First-principles data

## 1T-titanium ditelluride (space group P-3m1, #164)
MACE-MPA-0 (machine-learned potential) results
mean atomic volume: 27.9 Å^3/atom
experimental value: volume = 26.76 Å³/atom (diffraction)

## rhombohedral Mg<sub>2</sub>SnSiO<sub>6</sub> (space group R3, #146)
PBEsol results
mean atomic volume: 10.0 Å^3/atom

## orthorhombic Ba<sub>2</sub>SnTiO<sub>6</sub> (space group Amm2, #38)
MACE-MPA-0 (machine-learned potential) results
mean atomic volume: 14.1 Å^3/atom

## orthorhombic AgCuIn<sub>2</sub> (space group Pmm2, #25), under an applied pressure of 8 GPa
PBEsol results
mean atomic volume: 17.2 Å^3/atom

## tetragonal ZnPbO<sub>2</sub> (space group P4mm, #99), uniaxial strain ∥ [100]: +1%
optB88-vdW results
mean atomic volume: 16.3 Å^3/atom

## orthorhombic NbIrSi (space group Pnma, #62)
PET-OMAD-S (machine-learned potential) results
mean atomic volume: 14.6 Å^3/atom
experimental value: volume = 14.76 Å³/atom (diffraction)

## Ga2InAl2N5 (space group R3m), +1% biaxial strain in the (0001) plane
SevenNet-l3i5 (machine-learned potential) results
mean atomic volume: 10.0 Å^3/atom

## tetragonal Hg<sub>2</sub>PbP<sub>2</sub> (space group P-4m2, #115)
vdW-DF-cx results
mean atomic volume: 23.1 Å^3/atom

## TiVSi4 (space group F222), -3.6% biaxial strain in the (100) plane
PBE results
mean atomic volume: 12.7 Å^3/atom

## hexagonal In<sub>2</sub>GaAlO<sub>6</sub> (space group P-6m2, #187)
PBE+D3(BJ)-ATM results
mean atomic volume: 11.4 Å^3/atom

## CoNi4Si10 (space group Immm), +2.4% biaxial strain in the (001) plane
PET-OMat-S (machine-learned potential) results
mean atomic volume: 13.5 Å^3/atom

## orthorhombic MgCdZn<sub>2</sub>O<sub>4</sub> (space group Amm2, #38), uniaxial strain ∥ [100]: +2%
MACE-MPA-0 (machine-learned potential) results
mean atomic volume: 14.1 Å^3/atom

## CsGaS<sub>2</sub>-mC16, (001) in-plane biaxial strain of +2.4%
RPBE results
mean atomic volume: 37.6 Å^3/atom
experimental value: unstrained CsGaS2 (C2/c): volume = 30.83 Å³/atom (diffraction)

## trigonal AuAg<sub>2</sub>In (space group P3m1, #156), (11-20) in-plane biaxial strain of -1.2%
PBE results
mean atomic volume: 19.4 Å^3/atom

## orthorhombic Ba<sub>3</sub>ZrTi<sub>2</sub>O<sub>9</sub> (space group Pmm2, #25), uniaxial strain ∥ [010]: -1.6%
PBEsol results
mean atomic volume: 13.3 Å^3/atom

## Sn2PBr (space group Amm2), at 1.5 GPa
LDA results
mean atomic volume: 24.4 Å^3/atom

## rhombohedral BiScSeTe<sub>2</sub> (space group R3m, #160)
PET-MAD-S 1.6+D3(BJ) (machine-learned potential) results
mean atomic volume: 29.6 Å^3/atom

## orthorhombic Zn<sub>4</sub>SSe<sub>3</sub> (space group Pmm2, #25)
optB88-vdW results
mean atomic volume: 20.4 Å^3/atom

## monoclinic Ti<sub>5</sub>Nb<sub>2</sub>NiSi<sub>8</sub> (space group Pm, #6), (001) in-plane biaxial strain of +1%
r2SCAN results
mean atomic volume: 14.9 Å^3/atom

## orthorhombic MgCoO<sub>2</sub> (space group Pmn2<sub>1</sub>, #31)
MACE-MPA-0 (machine-learned potential) results
remark: not the ground state
mean atomic volume: 12.3 Å^3/atom

## hexagonal NiFe (space group P-6m2, #187)
PET-OMat-S (machine-learned potential) results
mean atomic volume: 11.2 Å^3/atom
experimental value: NiFe (P4/mmm): volume = 11.49 Å³/atom (diffraction)

## orthorhombic CaBaSn<sub>2</sub>O<sub>6</sub> (space group Amm2, #38), under an applied pressure of 8 GPa
MACE-MPA-0 (machine-learned potential) results
mean atomic volume: 13.3 Å^3/atom

## orthorhombic HfNbTi<sub>2</sub>O<sub>8</sub> (space group Pmmm, #47), under an applied pressure of 4 GPa
rev-vdW-DF2 results
mean atomic volume: 11.2 Å^3/atom

## TiWSe5 (space group I4mm)
PBEsol results
mean atomic volume: 37.1 Å^3/atom